Computed values

* OsGe (P213): DFT-r2SCAN compression modulus 196 GPa
* ScMgIn (#189): DFT-r2SCAN compression modulus 62 GPa
* tetragonal Ruddlesden-Popper Sr3Hf2O7: DFT-r2SCAN compression modulus 146 GPa
* Zr2PbC (#194): DFT-PBEsol compression modulus 128 GPa
* C14 ZrFe2: DFT-r2SCAN compression modulus 134 GPa; vs measured: ZrFe2 (Fd-3m): bulk modulus 129 GPa (polycrystal, sound velocities)
* orthorhombic LaYO3 (#62): DFT-r2SCAN compression modulus 144 GPa
* ThNiPb (#216): DFT-r2SCAN compression modulus 100 GPa
* CaLaCr2O6 (#31): r2SCAN+rVV10 compression modulus 204 GPa
* ScAu2Al (#225): DFT (LDA) compression modulus 142 GPa
* BaBS3 (#14): DFT-r2SCAN compression modulus 23 GPa
* Cu7Ge (Fm-3m): DFT-r2SCAN compression modulus 154 GPa
* ScFeCo2 (#166): DFT-r2SCAN compression modulus 146 GPa
* MgHgSeS (#160): r2SCAN+rVV10 compression modulus 55 GPa
* ordered In0.25Ga1.75O3 (#2): DFT-r2SCAN compression modulus 174 GPa
* CuBSeS (#9): DFT-r2SCAN compression modulus 109 GPa
* Ba5Sb4 (#64): DFT-r2SCAN compression modulus 30 GPa
* AgGaSnSe4 (#82): DFT-r2SCAN compression modulus 31 GPa
* MgAl (P4/mmm): DFT-r2SCAN compression modulus 61 GPa
* Y3Ni (Pnma): DFT-r2SCAN compression modulus 52 GPa
* KTi12Se16 (#2): DFT-r2SCAN compression modulus 53 GPa
* ordered In0.75Al0.25P (#121): r2SCAN+rVV10 compression modulus 76 GPa
* La4Mo2O11 (P42/n): r2SCAN+U compression modulus 133 GPa
* Li2VF6 (P42/mnm): r2SCAN+U compression modulus 57 GPa
* CuAlTeS (#24): r2SCAN+rVV10 compression modulus 70 GPa
* Ti5Si4 (P41212): DFT-r2SCAN compression modulus 151 GPa
* YNiSi3 (#65): DFT-r2SCAN compression modulus 128 GPa
* Ba4MgSi2N6 (#70): DFT-r2SCAN compression modulus 81 GPa
* Cs3Co2F9 (C2/c): r2SCAN+U compression modulus 24 GPa
* La2TiN3 (#63): DFT-r2SCAN compression modulus 141 GPa
* W: DFT-r2SCAN compression modulus 322 GPa; vs measured: bulk modulus 323.2 GPa (bcc)
* Ca3Sn (#221): DFT-r2SCAN compression modulus 32 GPa
* CrTcOF5·4H2O (#4): r2SCAN+U+rVV10 compression modulus 43 GPa